Simulation summary

Q: What does PET-MAD-S 1.6+D3(BJ) (machine-learned potential) give for C₃H₅F₅NNb in Pna2₁ (remark: without LO-TO splitting)?
A: The highest optical phonon frequency at Γ is 3156 1/cm.

Q: What does MACE-MPA-0 (machine-learned potential) give for MoNi9Bi2 in P4/mmm (remark: without LO-TO splitting)?
A: The highest optical phonon frequency at Γ is 214 1/cm.

Task: estimate the PBEsol result for FePbSi in Ima2 (remark: not the ground state).
Answer: V/N 16.3 Å^3/atom

Q: What does r²SCAN give for Al2BP2As in I-4m2?
A: The bulk modulus B0 is 100 GPa.

Q: What does rVV10 give for C₁₄H₁₈Br₂N₂Pd in P1̄ (at 2 GPa)?
A: The V/N is 9.1 Å^3/atom.
In experiments on C14H18Br2N2Pd (P-1) at ambient pressure, the volume is 10.39 Å³/atom (100 K, diffraction).

Task: estimate the PBEsol result for Ti₃Nb₃Pt₂ in Pmm2.
Answer: V/N 16.2 Å^3/atom

Task: estimate the MACE-MPA-0 (machine-learned potential) result for WPd6Au2 in C2/m.
Answer: shear modulus (VRH average) 62.78 GPa, Hill Young's modulus EH 168.5 GPa, Hill-averaged Poisson ratio 0.342, longitudinal wave velocity of the polycrystalline aggregate 4.297 km s⁻¹, transverse sound velocity vt of the polycrystalline aggregate 2.105 km s⁻¹ and θD^el 280.3 K

Task: estimate the PBEsol result for Hf₂Ir₂Co₂InGa in P4̄m2.
Answer: D(E) averaged from about 0.2 eV below to about 0.2 eV above EF 0.381 states/eV per atom, spin polarization near the Fermi level 54.51 % and largest atomic spin magnetic moment 0.928 Bohr magnetons

Q: What does PBE0 give for Cs₂RbTl₃I₆ in C2/m?
A: The calculated band gap is 4.55 eV.

Task: estimate the PBEsol result for MoAl₂ in I4/mmm (on the lattice of CoAl2) (remark: doubtful: differences from other cells or methods may come from unequal k-meshes, smearings or other settings).
Answer: elastic constant C11 236.5 GPa, elastic constant C12 391.9 GPa, elastic constant C13 255.5 GPa, elastic constant C33 403.1 GPa and elastic constant C44 148.5 GPa

Task: estimate the LAK result for LaPtPO in P4/nmm (on the lattice of LaPtAsO).
Answer: D(E) averaged from about 0.2 eV below to about 0.2 eV above EF 0.295 states/eV per atom

Task: estimate the r²SCAN result for Na₂HgSiSe₃Te in Cm.
Answer: conduction-band effective mass 0.18 mₑ

Task: estimate the HSE06@PBE result for WSSe in P3m1.
Answer: calculated band gap 0.91 eV
Measurements on WSSe (P3m1) find an optical gap of 1.89 eV (film, 1 layer, 4 K, reflectance contrast and photoluminescence).

Task: estimate the PET-OMat-S (machine-learned potential) result for VNi in P4/nmm.
Answer: shear modulus (VRH average) 66.22 GPa, Hill Young's modulus EH 178.8 GPa, elastic constant C11 245.6 GPa, elastic constant C12 207.1 GPa, elastic constant C13 145.8 GPa and elastic constant C33 297.8 GPa

Q: What does GFN1-xTB (tight binding) give for Sb2Al5P4As3 in R3m?
A: The V/N is 23.0 Å^3/atom.

Q: What does HSE06 give for Mg2GeO4 in I-42d (-1.5% biaxial strain in the (001) plane)?
A: The strain component in the direction normal to (001) is 1.705 %.